DFT results

Experimentally, unstrained NiTi (P-3) has a volume of 13.66 Å³/atom (diffraction). r2SCAN meta-GGA gives R-phase NiTi [P-3] (uniaxial strain ε = +1% along [0001]) a cell volume per atom of 13.4 Å^3/atom. GGA-PBEsol gives Mg2Co2Ga [Immm] a cell volume per atom of 14.9 Å^3/atom. r2SCAN meta-GGA gives CoNiAs [F-43m] a cell volume per atom of 12.9 Å^3/atom. When BiScO3 (C2) is measured, the volume is 13.73 Å³/atom (diffraction). SevenNet-l3i5+D3(BJ) (machine-learned potential) gives BiScO3 (bismuth scandate) [R3m] a cell volume per atom of 14.7 Å^3/atom. GGA-PBEsol predicts that ordered Ga0.625Al0.375As [R3m] (R3m-ordered, unlike-pair fraction 38%) has a cell volume per atom of 22.8 Å^3/atom. HSE12 gives V2GaC [P63/mmc] (biaxially strained by +2% in the (0001) plane) a cell volume per atom of 11.8 Å^3/atom. GFN1-xTB (tight binding) predicts that NbPt3S8 [P-3m1] (biaxially strained by +3.6% in the (0001) plane) (remark: doubtful: it relaxed to a cell whose proportions differ from the given one's by over 8%) has a cell volume per atom of 16.9 Å^3/atom. SevenNet-0 (machine-learned potential) predicts that Ba2PbMoO6 [C2/m] has a cell volume per atom of 16.6 Å^3/atom. HSE06 hybrid DFT gives Li2CaPbCl6 [R3] (+1.5% uniaxial strain along [0001]) a cell volume per atom of 24.8 Å^3/atom. MACE-MPA-0 (machine-learned potential) predicts that Ru3Ge [P63/mmc] has a cell volume per atom of 14.1 Å^3/atom. GGA-PBEsol gives Al4NAs2Sb [R3m] a cell volume per atom of 20.9 Å^3/atom. As measured, Sn (I41/amd) has a volume of 27.05 Å³/atom (diffraction). GFN1-xTB (tight binding) predicts that hcp tin [P63/mmc] has a cell volume per atom of 20.0 Å^3/atom. Measurements on YCuSi (P63/mmc) find a volume of 18.49 Å³/atom (diffraction). PET-OMat-S (machine-learned potential) predicts that YCuSi [P4/nmm] has a cell volume per atom of 18.4 Å^3/atom. r²SCAN+D3(BJ) predicts that CuGaTe2 [Pm] (-1.6% biaxial strain in the (001) plane) has a cell volume per atom of 25.6 Å^3/atom. In experiments on unstrained Bi2Se2Te (R-3m), the volume is 29.43 Å³/atom (diffraction). GFN1-xTB (tight binding) gives skippenite (Bi2Se2Te) [R-3m] (uniaxial strain ε = +2.4% along [0001]) a cell volume per atom of 27.6 Å^3/atom. rVV10 gives C12H24N2S2 [P-1] (3 GPa) a cell volume per atom of 7.6 Å^3/atom.